First-principles data

GGA-PBEsol gives monoclinic La5YO9 (lanthanum yttrium oxide) [Cm] ((010) in-plane biaxial strain of -2.4%) a distance from O to its farthest first-shell neighbor of 3.145 Å and a (010) out-of-plane strain of 2.469 %.

GGA-PBEsol gives tetragonal BaMg4Si3 (barium magnesium silicide) [P4/mmm] a cell length a of 4.584 Å, a lattice constant c of 8.547 Å, a density ρ of 2.948 g/cm3 and an avg. NN distance r_NN of 2.754 Å. In the lab, it shows a = 4.612, c = 8.615 Å (293 K, diffraction).

r²SCAN predicts that a 2D slab of CoCl2 (cobalt chloride) (biaxial strain ε_∥ = +1.2%) (remark: without LO-TO splitting) has a top zone-centre optical mode of 259 cm^-1.

GGA-PBE predicts that cubic CaTiO3 has an electron effective mass of 0.56 mₑ.

LDA gives monoclinic Ru3ZrN4 (ruthenium zirconium nitride) [C2/m] a ΔE_f of -0.53 eV atom⁻¹.

TPSS predicts that Fe3NiB2 [Fmm2] has a density of states within about 0.2 eV of the Fermi energy of 0.515 states/eV per atom, a degree of spin polarisation around E_F of -17.60 % and a maximum site-projected spin moment of 2.243 μ_B.

LDA predicts that trigonal TiCo6Ge3Si3 [P3m1] has a density of states within about 0.4 eV of the Fermi energy of 0.795 states/eV per atom and a maximum site-projected spin moment of 0.001 μ_B.

SevenNet-l3i5 (machine-learned potential) gives hexagonal Al2LuScO6 (aluminum lutetium scandium oxide) [P-6m2] a lowest optical-branch frequency at the BZ center (negative for an imaginary mode) of -170.4 cm^-1.

HSE06@PBE gives CsGeI3 [R3m] (-1% biaxial strain in the (11-20) plane) a theoretical band gap of 0.96 eV. When unstrained CsGeI3 (R3m) is measured, the band gap is 1.6 eV.

HSE06 predicts that tetragonal Na5Cd2As3 (sodium cadmium arsenide) [I4/mmm] has a theoretical lowest direct bandgap of 0.716 eV.

MACE-MPA-0 (machine-learned potential) gives Zn2PbSb [Pm] (remark: doubtful) a ΔE_f of 0.11 eV atom⁻¹.

HSE06 predicts that a 2D slab of VSe2 (vanadium selenide) (biaxial strain ε_∥ = +0.8%) (remark: not the ground state) has a theoretical band gap of 0.00 eV.

GW (G₀W₀@PBE) predicts that tetragonal H2O [P42nm] (+1.2% strain applied along the [001] axis) has a theoretical band gap of 8.99 eV. In experiments on unstrained H2O (ice, P63/mmc), the optical gap is 7.4 eV (ultraviolet absorption edge).

GGA-PBE predicts that tetragonal BaFe2PAs [I4mm] has a density of states within about 0.2 eV of the Fermi energy of 0.600 states/eV per atom.

GGA-PBE gives monoclinic Ge3Si7 [Cm] (-1.6% strain applied along the [010] axis) a cell length a of 20.44 Å, a lattice parameter b of 3.869 Å, a lattice constant c of 5.581 Å, a density ρ of 3.243 g/cm3, an avg. NN distance r_NN of 2.383 Å and a minimum first-shell coordination distance d_min of Ge of 2.410 Å.

GGA-PBE predicts that L12 Pt3Ga [Pm-3m] (on the lattice of Pt3Al) has an avg. NN distance r_NN of 2.772 Å and a mean bond length between the Ga site and its 12 nearest neighbours of 2.772 Å.

HSE06@PBE predicts that monoclinic SnWS5 (tin tungsten sulfide) [C2] has a theoretical band gap of 0.79 eV.

LDA predicts that trigonal GeSi3C3Sn [P3m1] has a density of states within about 0.4 eV of the Fermi energy of 0.156 states/eV per atom.

r²SCAN predicts that trigonal Zn4SSe2Te [P3m1] ((0001) in-plane biaxial strain of +2.4%) has a theoretical band gap of 0.93 eV.

GGA-PBEsol predicts that stannite-type Cu2FeGeS4 (remark: not the ground state) has a density of states within about 0.2 eV of the Fermi energy of 0.316 states/eV per atom, a degree of spin polarisation around E_F of -63.55 % and a maximum site-projected spin moment of 3.100 μ_B. Experimentally, it has an ordered moment of 3.5 μB (for Fe, give or take 0.3, at 4.2 K, by neutron diffraction, on a powder).

GGA-PBEsol predicts that cubic MnZn intermetallic [Pm-3m] (remark: doubtful) has a bulk modulus B of 135 GPa.

GGA-PBE predicts that cubic K2SiF6 ((001) in-plane biaxial strain of +1%) (remark: without LO-TO splitting) has a top zone-centre optical mode of 697 cm^-1. Experimentally, unstrained K2SiF6 (cubic, Fm-3m) has a highest zone-centre phonon of 722 cm⁻¹ (powder, infrared and INS).

PET-MAD-S 1.6 (machine-learned potential) predicts that tetragonal YGaAl2N4 (yttrium gallium aluminum nitride) [P-42m] has a volume of 12.4 Å³/atom.

GGA-PBEsol gives MgAl3B8 [Pmmm] (+3.6% biaxial strain in the (001) plane) a volume of 9.2 Å³/atom.